DFT results

[DFT (PBE)] ordered Cd0.5Hg0.5S (space group Pmm2, orthorhombic), -1% biaxial strain in the (100) plane: lattice parameter along the a axis = 4.265 angstrom, unit cell dimension b = 4.182 angstrom, unit-cell edge length c = 17.68 angstrom, density = 5.958 g/cc, average nearest-neighbour interatomic distance = 2.570 angstrom, shortest bond length from Cd to its first coordination sphere = 2.560 angstrom
[DFT (LDA)] YHfC2 (space group R-3m): formation energy = -0.52 eV atom⁻¹
[DFT (PBE)] WSSe, two-dimensional (2D) nanosheet (remark: doubtful): IP = 5.05 eV
[PBE+D3(BJ)] ordered In1.5Ga0.5O3 (space group R3, rhombohedral): CBM effective mass = 0.15 m_0
[DFT (PBEsol)] In2Ga2SiO8 (space group C2/m, monoclinic): CBM effective mass = 0.25 m_0
[DFT (PBEsol)] NbN (niobium nitride) (space group Fm-3m, cubic): elastic modulus C44 = 83.05 GPa, isotropic Poisson ratio (VRH) = 0.311, polycrystalline longitudinal sound velocity = 7.865 km/s, isotropic aggregate V_S = 4.116 km/s, θ_D from the mean sound velocity = 624.0 K [experimental value: C44 = 117 GPa (295 K, neutron scattering), Poisson's ratio = 0.26 (sound velocity), Debye temperature = 363 K (calorimetric, heat capacity); NbN (hexagonal epsilon-NbN, P63/mmc): longitudinal speed of sound = 8.77 km/s (ceramic, 300 K, ultrasonic interferometry), transverse speed of sound = 4.91 km/s (ceramic, 300 K, ultrasonic interferometry)]
[PET-MAD-S 1.6 (machine-learned potential)] AgGeF6 (space group P-1, triclinic): lowest Γ-point phonon frequency excluding acoustic modes (imaginary reported as negative) = 90.53 cm⁻¹
[B3LYP] BaSrZrTiO6 (space group P4_2/m, tetragonal) (remark: doubtful: it includes the strain energy of another functional's geometry): energy per atom referenced to the I-4 atomic arrangement = -1.960 meV per atom
[optB86b-vdW] Cs4PCl (space group P-6m2): CBM effective mass = 0.27 m_0
[DFT (PBEsol)] BaZrPI (space group R3m): cell volume per atom = 28.2 Å3/atom
[PBE+D3(BJ)] ordered Al0.5Ga1.5O3 (space group Cm, monoclinic), +1% biaxial strain in the (010) plane: hole effective mass m_h* harmonically averaged over directions = 3.320 m_0
[DFT (PBEsol)] AgGaSeTe, sheet, on the lattice of InGaSeTe: average DOS within approximately ±0.2 eV of the Fermi level = 0.673 states/eV per atom